{"formula": "NbW2MoSi8", "sg": "Cmmm", "case": "+1.5% biaxial strain in the (100) plane", "xc": "PBE", "remark": "doubtful: the average over energy may be far from the value at the Fermi level itself, and can even change the other way", "electronic DOS in a window of about ±0.4 eV centered on the Fermi energy [states/eV per atom]": 0.240}
{"formula": "rhombohedral ScAl3O6", "sg": "R3, rhombohedral", "xc": "HSE03", "theoretical minimum direct band gap [eV]": 6.951}
{"formula": "monoclinic VPtS2Se2", "sg": "C2/m, monoclinic", "xc": "PBE+D3(BJ)", "mean distance d_avg of the 6 nearest atoms from the V site [Å]": 2.428}
{"formula": "zinc blende AgBr", "experimental value": "AgBr (phase not stated): smallest direct gap = 4.44 eV (4.2 K, exciton peak plus binding energy, optical absorption)", "xc": "GFN1-xTB (tight binding)", "theoretical minimum direct band gap [eV]": 2.607}
{"formula": "B4 ZnO", "experimental value": "volume = 11.80 Å³/atom (diffraction)", "xc": "r2SCAN", "mean atomic volume [Å³ per atom]": 11.8}
{"formula": "cubic PbBi", "sg": "Pm-3m, cubic", "xc": "PET-MAD-S 1.6 (machine-learned potential)", "ΔHf [eV per atom]": 0.11}
{"formula": "monoclinic CoNi3GeSi3", "sg": "Pm, monoclinic", "case": "+6.75% [100]/[010] shear strain", "xc": "PBEsol", "electronic DOS in a window of about ±0.2 eV centered on the Fermi energy [states/eV per atom]": 0.280, "energy difference ΔE with respect to the unstrained lattice [meV per atom]": 24.43, "shearing stress (τ) [GPa]": 9.546}
{"formula": "Mg3BiPAs2", "sg": "P-6m2", "case": "at 0.5 GPa", "xc": "PBEsol", "volumetric change [%]": -1.117}
{"formula": "tetragonal Rh2NiAgAl12", "sg": "I4/mmm, tetragonal", "case": "pressurized to 2 GPa", "xc": "PBEsol", "mean atomic volume [Å³ per atom]": 14.7}
{"formula": "orthorhombic Zn2SSe", "sg": "Ima2, orthorhombic", "xc": "PBEsol+D3(BJ)", "ΔHf [eV per atom]": -0.63}
{"formula": "rhombohedral Sn2Pb2CGe3", "sg": "R3m, rhombohedral", "xc": "PET-OMat-S (machine-learned potential)", "mean atomic volume [Å³ per atom]": 28.2}
{"formula": "trigonal C5Si", "sg": "P3m1, trigonal", "case": "biaxially strained by +1.5% in the (0001) plane, cell otherwise fixed", "xc": "r2SCAN", "effective mass of electrons [m0]": 0.42}
{"formula": "layered perovskite Sr2MoO4", "sg": "I4/mmm, tetragonal", "xc": "SCAN", "electronic DOS in a window of about ±0.2 eV centered on the Fermi energy [states/eV per atom]": 0.331}
{"formula": "tetragonal CdSnO2", "sg": "P4/mmm, tetragonal", "xc": "PBE", "mean atomic volume [Å³ per atom]": 15.2}
{"formula": "rhombohedral Ga2Al5As5Sb2", "sg": "R3m, rhombohedral", "xc": "PBEsol", "remark": "doubtful: the gap is so narrow that the bands may be inverted", "effective mass of electrons [m0]": 0.35}
{"formula": "monoclinic Ni3Sn2Bi2", "sg": "C2/m, monoclinic", "xc": "optB88-vdW", "electronic DOS in a window of about ±0.2 eV centered on the Fermi energy [states/eV per atom]": 0.534}
{"formula": "Ti2CSn MAX phase", "sg": "P63/mmc, hexagonal", "case": "+2.25% [0001]/[1-100] shear strain", "xc": "PBE", "electronic DOS in a window of about ±0.2 eV centered on the Fermi energy [states/eV per atom]": 0.475, "energy difference ΔE with respect to the unstrained lattice [meV per atom]": 2.202, "shearing stress (τ) [GPa]": 2.105}
{"formula": "orthorhombic TiIrCoAl", "sg": "Pmmm, orthorhombic", "xc": "PBEsol", "ΔHf [eV per atom]": -0.73}
{"formula": "orthorhombic MnCoPtNi5", "sg": "Pmmm, orthorhombic", "case": "under biaxial strain of -1.5% in the (001) plane", "xc": "PET-OMat-S (machine-learned potential)", "mean atomic volume [Å³ per atom]": 11.5}
{"formula": "face-centered cubic Ir", "case": "pressurized to 1.5 GPa", "experimental value": "Ir (Fm-3m) at ambient pressure: volume = 14.15 Å³/atom (diffraction)", "xc": "MACE-MPA-0 (machine-learned potential)", "mean atomic volume [Å³ per atom]": 14.3}
{"formula": "3C-GaP", "experimental value": "volume = 20.24 Å³/atom (diffraction)", "xc": "GFN1-xTB (tight binding)", "mean atomic volume [Å³ per atom]": 22.5}
{"formula": "Mg2SnGeO6", "sg": "R3", "case": "+6.75% shear strain between [1-100] and [0001]", "xc": "LDA", "energy difference ΔE with respect to the unstrained lattice [meV per atom]": 12.05, "shearing stress (τ) [GPa]": 5.407}
{"formula": "monoclinic Ge2BiSb3Te8", "sg": "Pm, monoclinic", "case": "under biaxial strain of +0.75% in the (001) plane", "xc": "rev-vdW-DF2", "mean atomic volume [Å³ per atom]": 31.8}
{"formula": "rock salt MgS", "sg": "Fm-3m, cubic", "experimental value": "a = 5.2 Å (cubic, 298 K), density = 2.68 g/cm³ (cubic, theoretical density)", "xc": "PBE", "lattice parameter a [Å]": 5.223, "crystal density [g/cc]": 2.628, "⟨dNN⟩ [Å]": 2.611}
{"formula": "orthorhombic HfTiZr2Se8", "sg": "C222, orthorhombic", "xc": "PBE", "ΔHf [eV per atom]": -1.12}
{"formula": "In2TeSe", "case": "freestanding sheet, in-plane uniaxial ε = -1%, ⊥ shortest lattice translation", "xc": "LDA", "remark": "doubtful", "conduction band minimum below the vacuum level [eV]": 4.29}
{"formula": "tetragonal LiZnPS4", "sg": "I-4, tetragonal", "case": "under biaxial strain of -4.5% in the (001) plane", "experimental value": "unstrained LiZnPS4 (I-4): a = 5.738, c = 8.914 Å (diffraction)", "xc": "PBEsol", "lattice parameter a [Å]": 5.466, "c lattice constant [Å]": 9.406, "crystal density [g/cc]": 2.737, "⟨dNN⟩ [Å]": 2.133, "minimum first-shell coordination distance d_min of P [Å]": 2.050, "longest center-to-vertex distance in the P coordination polyhedron [Å]": 2.050}
{"formula": "orthorhombic V2B3", "sg": "Cmcm, orthorhombic", "experimental value": "a = 3.06, b = 18.429, c = 2.984 Å (diffraction, on the paper's own axes)", "xc": "PBE", "lattice parameter a [Å]": 3.038, "unit-cell edge length b [Å]": 18.41, "c lattice constant [Å]": 2.980, "crystal density [g/cc]": 5.352, "⟨dNN⟩ [Å]": 1.946, "minimum first-shell coordination distance d_min of V [Å]": 2.211}
{"formula": "Ruddlesden-Popper Sr2ZrO4", "sg": "I4/mmm", "case": "-0.8% uniaxial strain along [001]", "xc": "WC", "theoretical minimum direct band gap [eV]": 3.184}
{"formula": "monoclinic NbWMo2S8", "sg": "Cm, monoclinic", "case": "uniaxial strain ε = -1.2% along [010]", "xc": "PBE+D3(BJ)", "lattice parameter a [Å]": 11.91, "unit-cell edge length b [Å]": 3.160, "c lattice constant [Å]": 11.12, "crystal density [g/cc]": 5.827, "⟨dNN⟩ [Å]": 2.404, "minimum first-shell coordination distance d_min of W [Å]": 2.397}
{"formula": "AgInO2", "sg": "P4/mmm", "xc": "PBEsol+D3", "electronic DOS in a window of about ±0.2 eV centered on the Fermi energy [states/eV per atom]": 0.219, "avg. Fermi velocity vF [10⁵ m/s]": 8.554}
{"formula": "orthorhombic BaPbAsI", "sg": "Pmm2, orthorhombic", "xc": "LDA", "remark": "doubtful: it includes the strain energy of another functional's geometry", "ΔHf [eV per atom]": -0.67}